Cu1 Ru1 Zn2 (R-3m) | r2SCAN | volume: 13.1 Å³ per atom
calcium ferrate(IV) (Pnma) | PBEsol | volume: 10.2 Å³ per atom
TiO2-II (Pbcn) | HSE06 | volume: 10.1 Å³ per atom [experimental value: TiO2 (P42/mnm): volume 10.39 Å³/atom (diffraction)]
Al2 B3 Ga1 In2 P8 (P222) | PBEsol | volume: 17.7 Å³ per atom
Ru2Co4NiPtAl8 (I4/mmm) | PET-OMat-S (machine-learned potential) | volume: 12.6 Å³ per atom
Sc6 Si1 Zn5 (Cmmm) | r2SCAN+D3(BJ) | volume: 17.9 Å³ per atom
Ge1 La1 P1 Ru2 (I4mm) | PET-OMat-S (machine-learned potential) | volume: 18.1 Å³ per atom
C4 Nb1 Ta1 Ti2 (P4mm) | PBEsol | volume: 10.5 Å³ per atom